compound, space group, case, theory, remark, result, measured
tetragonal lead tungstate, -, -, r²SCANh, -, static dielectric constant 24.9, "static permittivity = 21.4 (ceramic, microwave frequency)"
L12 FeNi3, Pm-3m, -, revTPSS, -, net magnetic moment 1.23 μB/atom, "saturation moment per atom = 1.22 μB (single crystal, 300 K, atomically ordered, volume magnetization)"
SSeZr, P3m1, -, rev-vdW-DF2, -, calculated least direct gap 1.20 eV, -
zinc-blende cadmium telluride, F-43m, -, B3LYP, -, calculated band gap 1.49 eV, band gap = 1.44 eV (298 K)
rubidium titanyl phosphate, Pna21, -, BEEF-vdW, -, elastic constant C33 134 GPa; elastic constant C44 47.9 GPa; elastic constant C66 42.6 GPa, -
CsCl-type PdSc, -, -, HSEsol, -, volume 17.5 Å³/atom, volume = 17.69 Å³/atom (diffraction)
rock-salt potassium iodide, -, -, optB86b-vdW, -, bulk modulus 13 GPa, bulk modulus = 12.7 GPa (4.2 K)
langasite-type STGS, -, -, r2SCAN, "of the electrons alone, at long wavelengths", refractive index 1.79; birefringence 0.0580, -
CeClO4W, Pc, -, r2SCAN, -, volume 15.8 Å³/atom, "volume = 15.78 Å³/atom (298 K, diffraction)"
crednerite (CuMnO2), -, -, HSE06+D3, -, lattice constant a 5.559 Å; lattice constant b 2.855 Å; lattice constant c 5.854 Å; cell angle β 103.70 degrees, "a = 5.592, b = 2.883, c = 5.892 Å (on the paper's own axes)"
AsNb2Rb3Se11, Cc, -, HSE06, -, lattice constant a 15.278 Å; lattice constant b 13.765 Å; lattice constant c 10.104 Å; cell angle β 98.60 degrees, -
zinc-blende indium antimonide, F-43m, -, r²SCANh, -, calculated least direct gap 0.47 eV, "band gap = 0.18 eV (cubic, 300 K)"
Ba3Ta2Se9, P21/c, -, BLYP, it relaxed far from the starting structure, calculated least direct gap 1.71 eV, "band gap = 1.6 eV (monoclinic Ba3TM2Se9 type, powder, 298 K, UV-vis diffuse reflectance)"
1T-titanium diselenide, -, -, BLYP, it relaxed far from the starting structure; without LO-TO splitting, highest zone-center phonon frequency 267 cm-1, -
KNbO3, Pm-3m, -, r²SCANh, -, elastic constant C33 441 GPa; elastic constant C44 105 GPa; elastic constant C66 105 GPa, C44 = 90 GPa (cubic perovskite)
Bi2PbS4, Pnma, -, PBE, it relaxed far from the starting structure, lattice constant a 12.403 Å; lattice constant b 4.065 Å; lattice constant c 14.918 Å, "a = 11.742, b = 4.081, c = 14.522 Å (diffraction, on the paper's own axes)"
CsCl-type ruthenium aluminide, -, -, r2SCAN, -, volume 13.3 Å³/atom, volume = 13.39 Å³/atom (diffraction)
tetragonal terbium phosphate, -, -, BLYP, -, lattice constant a 7.057 Å; lattice constant c 6.141 Å, "a = 6.931, c = 6.061 Å (diffraction)"
BiMnO3, C2/c, -, r²SCAN+D3, -, net magnetic moment 0.80 μB/atom, saturation moment per atom = 0.72 μB (monoclinic perovskite)
Eu2Ge2OS6Zn, P-421m, -, BEEF-vdW, -, volume 23.6 Å³/atom, -
O29W10, P2/m, -, r²SCAN0, -, lattice constant a 11.969 Å; lattice constant b 3.747 Å; lattice constant c 23.575 Å; cell angle β 94.18 degrees, "a = 12.08, b = 3.782, c = 23.62 Å (polycrystal, powder X-ray diffraction, on the paper's own axes)"
carbon, Fd-3m, -, AM05, -, calculated least direct gap 5.56 eV, "smallest direct gap = 7.3 eV (diamond, 298 K)"
orthorhombic barium hydride, -, -, r²SCAN+rVV10, -, cohesive energy 2.96 eV per atom, -
filled skutterudite CeFe4P12, Im-3, on the r2SCAN structure, DD-r²SCANH with spin-orbit coupling, -, calculated band gap 0.73 eV, "optical gap = 0.23 eV (filled skutterudite, optical)"